Calculated properties

Q: What does DFT-PBEsol give for YAuGa (space group P6₃/mmc, #194) (remark: without LO-TO splitting)?
A: The ω_max(Γ) is 205 cm⁻¹.

Task: estimate the PET-MAD-S 1.6+D3(BJ) (machine-learned potential) result for ordered Rb₂S₀.₅Se₀.₅ (space group P4/mmm, #123) (-0.5% biaxial strain parallel to (001)) (remark: without LO-TO splitting).
Answer: ω_max(Γ) 169 cm⁻¹

Q: What does PET-OMat-S (machine-learned potential) give for copper nitride (Cu₃N) (space group P6₃22, #182) (in the Ni₃N lattice) (remark: without LO-TO splitting)?
A: The ω_max(Γ) is 622 cm⁻¹.
As measured, Cu3N (cubic anti-ReO3, Pm-3m) has a highest zone-centre phonon of 629.1 cm⁻¹ (film, FTIR reflectivity and transmissivity).

Task: estimate the optPBE-vdW result for potassium hexafluoroaurate (KAuF₆) (space group R3̄m, #166) (remark: without LO-TO splitting).
Answer: ω_max(Γ) 586 cm⁻¹

Q: What does DFT-PBEsol give for Mg₂Zn₃S₄Se (space group R3m, #160) (in the Mg₂Cd₃S₄Se lattice) (remark: without LO-TO splitting)?
A: The ω_max(Γ) is 333 cm⁻¹.

Task: estimate the DFT-PBEsol result for BaPb₃S₄ (space group Cmmm, #65) (under uniaxial strain of +1.6% in the [010] direction, other dimensions fixed) (remark: without LO-TO splitting).
Answer: ω_max(Γ) 245 cm⁻¹

Q: What does DFT-PBEsol give for Ta₄SbC₂As (space group P6̄m2, #187) (remark: without LO-TO splitting)?
A: The ω_max(Γ) is 651 cm⁻¹.

Q: What does SG4 give for In2GaB6 (space group R-3m) (remark: without LO-TO splitting)?
A: The ω_max(Γ) is 782 cm⁻¹.

Q: What does HSEsol give for Sc3RuAg2 (space group P4/mmm) (+2% uniaxial strain along [001]) (remark: without LO-TO splitting)?
A: The ω_max(Γ) is 307 cm⁻¹.

Task: estimate the MACE-MPA-0 (machine-learned potential) result for NaCrTiS₄ (space group Cm, #8) (under an applied pressure of 2.5 GPa) (remark: without LO-TO splitting).
Answer: ω_max(Γ) 362 cm⁻¹

Q: What does DFT-HSE06 give for RbK₂ReO₄ (space group I4̄, #82) (biaxially strained by +1.6% in the (001) plane, cell otherwise fixed) (remark: without LO-TO splitting)?
A: The ω_max(Γ) is 872 cm⁻¹.

Task: estimate the PET-MAD-S 1.6 (machine-learned potential) result for Tl₄GeSb₂Te (space group I4̄2m, #121) (remark: without LO-TO splitting).
Answer: ω_max(Γ) 197 cm⁻¹